Simulation summary

Calculations on a two-dimensional (2D) nanosheet of manganese thiophosphate (MnPS3) (+1.5% equibiaxial in-plane strain) with PBE yield a net magnetic moment of 1.00 μB per atom.
Calculations on hexagonal Pt8PrEuC2 [P6/mmm, No. 191] with PBE+U yield a lattice constant a of 5.552 Å and a lattice constant c of 7.529 Å.
Calculations on orthorhombic NbZr2HfN4 [Cmmm, No. 65] (+1.5% (001) biaxial strain) with PET-OMAD-S (machine-learned potential) yield an energy relative to the unstrained cell of 7.488 meV/atom and a mean in-plane stress, positive in tension of 6.825 GPa.
Calculations on calcite calcium carbonate [R-3c, No. 167] with WC yield a calculated smallest direct gap of 5.160 eV.
With PBE, we obtain for MgCu2-type Pd2Ba (remark: without LO-TO splitting) a highest zone-center phonon frequency of 175 cm⁻¹.
Calculations on rhombohedral GaInPAs [R3m, No. 160] with HSE06@PBE yield a calculated band gap of 0.76 eV.
Calculations on orthorhombic B3AlP2Sb2 [Amm2, No. 38] with HSE03 yield a calculated band gap of 0.00 eV.
With PET-OMAD-S (machine-learned potential), we obtain for zinc-blende beryllium monoxide a shear modulus (Hill average) of 142.2 GPa, a Young's modulus (Hill average) of 347.9 GPa, an elastic constant C11 of 329.1 GPa, an elastic constant C12 of 149.5 GPa, an elastic constant C44 of 193.6 GPa and a Poisson's ratio (Hill average) of 0.223. Measurements on BeO (P63mc) find a shear modulus of 162 GPa and a Young's modulus of 380 GPa (ceramic, 298 K). Measurements on BeO (hexagonal, P63mc) find a Poisson's ratio of 0.26 (ceramic, 99.5% pure).
Calculations on corundum-type In2O3 [R-3c] with HSE06@PBE yield a calculated band gap of 2.65 eV. Experimentally, it has a band gap of 3.0 eV (corundum type, approximate).
Calculations on tetragonal TiZrSr2O6 [I4/m, No. 87] (uniaxially strained by -2.25% along [110]) with rev-vdW-DF2 yield a calculated band gap of 2.67 eV.
With AM05, we obtain for A15 trivanadium silicide [Pm-3n, No. 223] (-2% (111) biaxial strain) a density of states within about 0.2 eV of the Fermi level of 1.355 states/eV per atom, an energy relative to the unstrained cell of 9.268 meV/atom and a mean in-plane stress, positive in tension of -6.740 GPa.
Calculations on ZnSiO3 [R32] (+1% biaxial strain in the (0001) plane) with PBEsol yield a volume of 9.0 Å³ per atom. As measured, unstrained ZnSiO3 (C2/c) has a volume of 11.05 Å³/atom (diffraction).
With WC, we obtain for CaC2-type barium dicarbide a formation energy of 0.13 eV per atom. Measurements on BaC2 (I4/mmm) find a formation enthalpy of -18 kcal/mol, or -0.26 eV/atom (298 K).
With TPSS, we obtain for SrSnS3 [Amm2] (at 1.5 GPa) a density of states within about 0.2 eV of the Fermi level of 0.216 states/eV per atom.
Calculations on trigonal BiCs3SbI9 [P3m1, No. 156] (lattice parameters set to Cs3BiSbBr9 values) with PBEsol yield a calculated band gap of 0.99 eV.
With PBEsol, we obtain for a two-dimensional (2D) nanosheet of SnSeTe (remark: doubtful) a work function of 5.32 eV.
Calculations on rhombohedral CoMgO2 [R-3m, No. 166] with PET-OMat-S (machine-learned potential) yield a lowest optical phonon at the zone centre (negative if imaginary) of 219.3 cm⁻¹.
With PBE, we obtain for tetragonal CdPtSb3 [I4mm, No. 107] a density of states within about 0.2 eV of the Fermi level of 0.506 states/eV per atom.
Calculations on tetragonal PbLi2NAs [P4/mmm, No. 123] with PBE yield a volume of 16.4 Å³ per atom.
Calculations on tetragonal LiBaTeF [P4/nmm, No. 129] (-2.4% (110) biaxial strain) with r2SCAN yield a calculated band gap of 3.04 eV.
With LDA, we obtain for orthorhombic caesium lead bromide a volume of 34.4 Å³ per atom. In the lab, it shows a volume of 39.83 Å³/atom (diffraction).
Calculations on HfZrSe4 [P-3m1] (+2% biaxial strain in the (0001) plane, other dimensions held) with PBE+D3(BJ) yield a calculated smallest direct gap of 0.882 eV.
Calculations on monoclinic Cu2IrNiCo4 [P2/m, No. 10] with LDA yield a density of states within about 0.2 eV of the Fermi level of 1.326 states/eV per atom, a spin polarisation near the Fermi level of -47.77 % and a largest spin moment on one atom of 1.520 μB.
Calculations on L12 Cu3Al [Pm-3m] with WC (remark: doubtful: it includes the strain energy of another functional's geometry) yield a formation energy of -0.19 eV per atom. As measured, Cu3Al (phase not stated) has a formation enthalpy of -16.8 kcal/mol (298 K).
With PET-MAD-S 1.6 (machine-learned potential), we obtain for monoclinic Bi2Ba2O2Se3 [C2/m, No. 12] (uniaxially strained by -1.5% along [010]) an energy relative to the unstrained cell of 1.229 meV/atom and a uniaxial stress, positive in tension of -0.983 GPa.
Calculations on monoclinic P2Te3 [P21/c, No. 14] with PBE+D3(BJ) yield a volume of 28.1 Å³ per atom.
With AM05, we obtain for ZrZnSi [P-62m] (remark: doubtful: it includes the strain energy of another functional's geometry) a formation energy of -0.61 eV per atom.
Calculations on Gd2MnGa8 [P4/mmm] with PBE+U yield a largest spin moment on one atom of 6.910 μB.
With PET-OMat-S (machine-learned potential), we obtain for La2TiFeO6 [Fm-3m] a volume of 12.0 Å³ per atom.
Calculations on trigonal Ga2InAs3 [P3m1, No. 156] with PET-OMat-S (machine-learned potential) yield a volume of 25.8 Å³ per atom.
Calculations on tetragonal IrLaKO4 [I4mm, No. 107] with SevenNet-l3i5 (machine-learned potential) yield a bulk modulus of 122 GPa.
Calculations on tetragonal PbPdAu2O4 [I-4m2, No. 119] with PBE yield a lowest optical phonon at the zone centre (negative if imaginary) of 32.89 cm⁻¹.